Calculated properties

According to r2SCAN, Cr7Ge (Im-3m) has a V/N of 13.2 Å3/atom.

According to r²SCAN+U, Mg₁₅Mo₄O₂₁ (C2/m) has a V/N of 10.1 Å3/atom.

According to r2SCAN, PbGe₂O₆ (P2₁2₁2) has a V/N of 10.6 Å3/atom.

At the r²SCAN+rVV10 level, SiS₂ (P4₂/nmc) shows a V/N of 20.9 Å3/atom. When SiS2 (I-42d) is measured, the volume is 21.34 Å³/atom (diffraction).

According to r2SCAN, SrY₃HfN₅ (P3m1) has a V/N of 14.7 Å3/atom.

At the PBEsol level, CoNi₂Cu₂ (R3̄m) shows a V/N of 10.7 Å3/atom.

At the r²SCAN+rVV10 level, CaMg3Cd2Bi4 (P2/m) shows a V/N of 28.9 Å3/atom.

At the r²SCAN+rVV10 level, MnCuZnP2 (P21/c) shows a V/N of 13.5 Å3/atom.

At the r2SCAN level, CrGa4Ge (C2/m) shows a V/N of 18.6 Å3/atom.

According to r²SCAN+rVV10, Nd₂Pd₃Sb₄ (P4̄m2) has a V/N of 24.1 Å3/atom.

According to r2SCAN, Ti2WB2C2 (P-6m2) has a V/N of 9.5 Å3/atom.

According to r²SCAN+rVV10, AuTaSe (P2₁/m) (ISPIN = 1) has a V/N of 19.8 Å3/atom.

According to r2SCAN, CaFeN₂ (I4̄2d) has a V/N of 12.4 Å3/atom.

At the r2SCAN level, Co₃C₂ (Pnma) shows a V/N of 8.2 Å3/atom.

According to r²SCAN+rVV10, AuSn₂SiAs₃ (P4/mmm) has a V/N of 23.2 Å3/atom.

According to r2SCAN, RhPtZn₂ (Fm3̄m) has a V/N of 13.6 Å3/atom.

According to r2SCAN, GaSiBO₅ (P2₁/c) has a V/N of 11.6 Å3/atom.

According to r²SCAN+U+rVV10, BiTiO3 (Ima2) has a V/N of 13.5 Å3/atom.

According to r²SCAN+rVV10, Ba3Mn4Zn4As4Te5 (P-4m2) has a V/N of 26.4 Å3/atom.

According to r2SCAN, Cu₃RuO₄ (P1̄) has a V/N of 11.5 Å3/atom.

At the r²SCAN+D4 level, W₂₆S₅₃ (P1) shows a V/N of 19.1 Å3/atom.

According to r2SCAN, Ag₃InHfO₅ (P31m) has a V/N of 14.9 Å3/atom.

At the r²SCAN+U level, Ni₂Rh₂O₅ (C2/c) shows a V/N of 10.0 Å3/atom.

At the r²SCAN+rVV10 level, SrPb3OSe3 (P4/mmm) shows a V/N of 26.9 Å3/atom.

At the r2SCAN level, NaTi₂Ge₂NOF₁₈ (P1) shows a V/N of 13.2 Å3/atom.

According to HSE06, CuMn2O3 (Cm) has a V/N of 12.2 Å3/atom.

According to r²SCAN+rVV10, Ga₃S₄ (C2/m) has a V/N of 22.9 Å3/atom.

According to r2SCAN, MnFe₃B₃ (Pnma) has a V/N of 8.7 Å3/atom.

At the r2SCAN level, Ba₃GaTiN₄ (Pnna) shows a V/N of 18.6 Å3/atom.

According to r²SCAN+rVV10, breithauptite (NiSb) (P63/mmc) has a V/N of 16.9 Å3/atom. When NiSb (P63/mmc) is measured, the volume is 17.22 Å³/atom (diffraction).

At the r2SCAN level, Sc2In2N3 (R-3m) shows a V/N of 13.6 Å3/atom.

At the r²SCAN+rVV10 level, Tl₄SnS₄ (P2/m) shows a V/N of 27.9 Å3/atom. Measurements on Tl4SnS4 (P21/c) find a volume of 28.52 Å³/atom (293 K, diffraction).